Computed values

Compound & Symmetry & Case & Theory & Remark & Result & measured \\
\hline
Mg2Pt9Pd & P4/mmm & - & r2SCAN & - & elastic stiffness constant C33 302.3 GPa; elastic stiffness constant C44 101.2 GPa; VRH Poisson's ratio 0.334; longitudinal acoustic velocity (polycrystalline average) 4.357 km/s; isotropic aggregate VS 2.174 km/s; Debye temperature (elastic) 293.5 K & - \\
Zn3SnPb2As3Sb3 & Cm & - & HSE06 & - & volume per atom 29 Å³ per atom & - \\
potassium lutetium sulfide & P6_3/mmc & - & PBEsol & - & Debye temperature (elastic) 292.7 K & - \\
BaGa2HfO6 & P4/mmm & - & PBEsol & - & directional harmonic mean hole mass ⟨1/mh*⟩⁻¹ 1.154 m_e & - \\
spinel nickel germanate & - & - & mBEEF & - & volume per atom 10 Å³ per atom & - \\
YLuIn2Al4 & P4/mmm & - & PBEsol & - & crystal density 6.248 g cm⁻³; mean nearest-neighbour distance 3.025 Å; unit cell dimension a 4.336 Å; lattice parameter c 8.501 Å; avg. NN distance at the Lu site (12 neighbors) 3.031 Å & - \\
FeHgO & C2/m & ferromagnetically ordered & vdW-DF-C09 & - & net magnetization 1.0 μB/atom & - \\
Nb4Al2BC & P312 & - & MACE-MPA-0 (machine-learned potential) & - & lowest q = 0 optical phonon frequency ν_opt (minus sign if imaginary) 73.02 1/cm & - \\
Y5Cu4Ga & P4/mmm & -1.2% uniaxial strain along [001] & r2SCAN & doubtful & total energy per atom referenced to zero strain 0.979 meV per atom & - \\
DyPo & R-3m & - & r2SCAN & - & formation energy -1.4 eV/atom & - \\
γ-magnesium orthogermanate & - & at 5 gigapascals & r2SCAN & - & volume per atom 10 Å³ per atom & Mg2GeO4 (Fd-3m) at ambient pressure: volume = 10.01 Å³/atom (diffraction) \\
6H hexagonal perovskite Ba3SrTa2O9 & - & (0001) plane strained biaxially by +1.6% & PBEsol & - & total energy per atom referenced to zero strain 3.970 meV per atom; half-trace of the in-plane stress tensor (compression negative) 2.540 GPa & - \\
Fe2Pt3Pd7 & C2/m & strained +5.4% in shear between [010] and [100] & HSE06 & - & net magnetization 0.9 μB/atom & - \\
ErPtSb & P42/mmc & - & PET-OMat-S (machine-learned potential) & - & volume per atom 24 Å³ per atom & - \\
TaNi3AlGa & Pmmm & - & SG4 & - & calculated band gap 0.0 eV & - \\
Hf6ZnBi2 & P-62m & - & PET-MAD-S 1.6 (machine-learned potential) & - & elastic stiffness constant C44 66.24 GPa; VRH Poisson's ratio 0.288; longitudinal acoustic velocity (polycrystalline average) 3.686 km/s; isotropic aggregate VS 2.012 km/s; Debye temperature (elastic) 238.6 K & - \\
Na2TeF6 & P-31c & - & LDA & - & volume per atom 14 Å³ per atom & - \\
MnCoGe & P63/mmc & -0.75% uniaxial strain along [11-20] & SOGGA & - & net magnetization 1.0 μB/atom & unstrained MnCoGe (Ni2In type, P63/mmc): saturation moment per atom = 0.92 μB (approximate) \\
Mn3Pt2Fe3 & R-3m & - & MACE-MPA-0 (machine-learned potential) & not the ground state & volume per atom 13 Å³ per atom & - \\
CdHgSSe & I-4m2 & - & Stillinger-Weber (force field) & - & compression modulus 58 GPa & - \\
ordered Pd5Se0.5S3.5 & P1 & -1% [010] uniaxial strain & r2SCAN & - & volume per atom 17 Å³ per atom & - \\
Mn2Pd4SiGe & Amm2 & magnetic moments reversed on every other (010) plane & MS-B86bl & - & calculated band gap 0.0 eV & - \\
TaMnCoAl & F-43m & +0.8% biaxial strain in the (110) plane & HSE06 & - & volume per atom 13 Å³ per atom & - \\
ScRu2Sb2 & I4/mmm & - & PET-MAD-S 1.6 (machine-learned potential) & - & volume per atom 20 Å³ per atom & - \\
Ti3PtS8 & R-3m & +3% biaxial strain in the (0001) plane & evGW@r2SCAN & - & calculated band gap 1.5 eV & - \\
neptunium monophosphide & P-6m2 & - & PBEsol & - & energy relative to the rock-salt phase 271.9 meV per atom; VRH Poisson's ratio 0.354; longitudinal acoustic velocity (polycrystalline average) 3.469 km/s; isotropic aggregate VS 1.651 km/s; Debye temperature (elastic) 199.9 K & - \\
Sr2CoN2O8 & C2/m & at 2 gigapascals & LDA+U & - & net magnetization 0.2 μB/atom & - \\
InGaSTe & Ima2 & at 4.5 gigapascals & r2SCAN & doubtful: the gap is so narrow that the bands may be crossed or inverted & calculated smallest direct gap 0.209 eV & - \\
Mg2SnSiN4 & I-4 & +2% axial strain along [001] at fixed cross-section & HSE06@PBE & - & calculated band gap 3.3 eV & - \\
Cs2PbF2I4 & I4/mmm & - & r2SCAN & - & formation energy -1.6 eV/atom & - \\
Na2Ba2UO2S4 & P-1 & +3.6% axial strain along [001] at fixed cross-section & r2SCAN & - & directional harmonic mean hole mass ⟨1/mh*⟩⁻¹ 1.675 m_e & - \\
Cr3Te2Se2 & C2/m & ferromagnetically ordered & r2SCAN & - & near-Fermi-level density of states (DOS, window half-width ≈ 0.4 eV) 0.276 states/eV per atom; spin polarization near the Fermi level 99.37 %; highest spin magnetic moment among all atomic sites 3.533 μB & - \\